First-principles data

Compound  Space group  System  Functional  Remark  Result  observed
In3Pt5  Pbam, #55  -  hybrid DFT (HSE06)  -  volume 16.8 Å³/atom  -
CoIrGe2  Fm-3m, #225  point defect Ga_Ge, substituted fraction x = 1/16  DFT (PBEsol)  doubtful: the average over energy may be far from the value at the Fermi level itself, and can even change the other way  electronic density of states near the Fermi level (within about 0.4 eV) 0.623 states/eV per atom; spin polarization near the Fermi level -23.59 %  -
ZnTe  Pmmn  (010) surface, 19.8 Å film  HSEsol  -  calculated lowest direct bandgap 2.159 eV  bulk ZnTe (F-43m): band gap = 2.39 eV (2 K)
Al2Ni2Co  -  (10-11) thin film, ~9 Å thick, indexed on the ordered crystal's axes  HSE12s  doubtful  spin polarization near the Fermi level 29.54 %  -
GaIn2NSb2  P3m1, #156  -  DFT (r2SCAN)  -  E_form 0.11 eV/atom  -
NbSe2ICl  P-1, #2  point defect Va_Cl^0, 30-atom supercell  rVV10  doubtful  calculated widest band gap in the vicinity of the Fermi level 0.406 eV  -
BaCa2Sn  Cmcm  -  DFT (PBEsol)  without LO-TO splitting  highest optical phonon frequency at Γ 178 cm-1  -
Zr5Te6  P-3m1, #164  -  r2SCAN-L  -  electronic density of states near the Fermi level (within about 0.4 eV) 0.609 states/eV per atom  -
Sn3Co2Y3  C2/m, #12  -  MACE-MPA-0 (machine-learned potential)  without LO-TO splitting  highest optical phonon frequency at Γ 236 cm-1  -
Ca2AsH  P4/nmm  (001) surface, 8.1 Å film  N12  -  surface formation energy 0.52 J/m2  -
LaMnRuP2  I-4m2  -  MACE-MPA-0 (machine-learned potential)  doubtful: it relaxed to a cell whose proportions differ from the given one's by over 8%  volume 16.8 Å³/atom  -
FeAlO4  I41md  -  DFT (PBEsol)  not the ground state  bulk modulus B0 225 GPa  -
MgC2  -  (110) film, about 14 Å thick, with Ge for the outermost C  hybrid DFT (HSE06)  -  IP 5.86 eV  -
A15 AuV3  Pm-3n, #223  point defect Ag_V, substituted fraction x = 1/24  hybrid DFT (HSE06)  -  ΔE_sub 1.30 eV  -
CsNpCuS3  Cmcm  -  DFT (r2SCAN)  -  total magnetic moment per atom 0.50 μB per atom  -
Al3GaIn3P7  R3m, #160  point defect Sn_In (site 1 of 3), substituted fraction x = 1/9  MACE-MPA-0 (machine-learned potential)  -  ΔE_sub 0.51 eV  -